PBEsol+SOC gives CrSeTe (space group P3m1, #156) a magnetic moment per atom of 0.8 μ_B/atom.
PET-OMat-S (machine-learned potential) gives ordered CuIn0.5Al0.5Se2 (space group I-4, #82) a V/N of 24 Å³ per atom.
PBEsol gives ordered CdS0.8Se0.2 (space group I-4, #82) a lowest q = 0 optical phonon frequency ν_opt (minus sign if imaginary) of 52.91 cm⁻¹.
HSE06 gives ZnSrSeO5 (space group C2/c, #15) a lowest q = 0 optical phonon frequency ν_opt (minus sign if imaginary) of 35.22 cm⁻¹.
PET-OMat-S (machine-learned potential) predicts that Mo4NbTi (space group P-3m1, #164) has an E_f of -0.1 eV per atom.
rigid-ion Morse (force field) predicts that MgNiO2 (space group I41/amd) (-1% biaxial strain in the (001) plane) (remark: not the ground state) has an E(ε) − E(0) of 2.158 meV/atom and a direction-averaged in-plane stress σip (positive for tension) of -3.789 GPa.
HSE06 predicts that PdLa2Si (space group Amm2, #38) (on the lattice of La2CuSi) has a calculated energy gap of 0.0 eV.
In experiments on BaSi2 (Pnma), the smallest direct gap is 1.39 eV (film, 500 nm, 295 K, direct absorption edge from photocurrent spectrum). PBEsol0 gives orthorhombic barium disilicide (-0.8% biaxial strain in the (010) plane) a calculated direct band gap of 2.000 eV.